Calculated properties

* HgZnSe2 (P3m1): SevenNet-0 (machine-learned potential) bulk modulus 47 GPa
* selenium (C2/m): r2SCAN+D3(BJ) (remark: doubtful: it includes the strain energy of another functional's geometry) energy relative to the P3121 phase 173.3 meV per atom
* BaTiO2S (Pm), -2.4% strain applied along the [010] axis: LDA theoretical minimum direct band gap 1.494 eV
* WMo3Se8 (P-6m2): PBE+D3(BJ) unit-cell edge length a 3.278 Å, lattice parameter c 25.49 Å, D_calc 7.726 g/cm^3, average nearest-neighbour interatomic distance 2.528 Å, distance from molybdenum to the closest atom in its first coordination shell 2.526 Å, longest Mo–X distance (X = first-shell neighbor) 2.526 Å
* MgCr6Al2GaAs3 (P-6m2), (0001) biaxial strain, ε = +1%: PBE V/N 14.4 Å^3/atom
* AlN (Fm-3m): PBE bulk modulus 252 GPa [measured: bulk modulus = 295 GPa (powder, diamond anvil cell equation of state)]
* lead metastannate (P4mm): HSE06 theoretical minimum direct band gap 3.917 eV [measured: PbSnO3 (Fd-3m): band gap = 2.8 eV (powder, UV-vis diffuse reflectance)]
* ZrTiO4 (R-3m), at 3 GPa: GLLB-SC theoretical minimum direct band gap 3.755 eV [measured: ZrTiO4 (alloy, Pbcn) at ambient pressure: band gap = 3.65 eV (diffuse reflectance at room temperature)]
* TlNaNiF4 (I4mm): PBEsol maximum spin magnetic moment on a single atom 1.696 Bohr magnetons
* In3Ga2Sb2As3 (R3m): SevenNet-0 (machine-learned potential) lowest q = 0 optical phonon frequency ν_opt (minus sign if imaginary) 27.78 cm⁻¹
* NaSrIn3P4 (P-43m), (001) biaxial strain, ε = +3%: PBE V/N 29.2 Å^3/atom
* alpha-gallium nitride, (0001) biaxial strain, ε = +0.75%: GW (G0W0 from PBE) theoretical minimum direct band gap 2.713 eV [measured: unstrained GaN (wurtzite, P63mc): band gap = 3.39 eV (298 K)]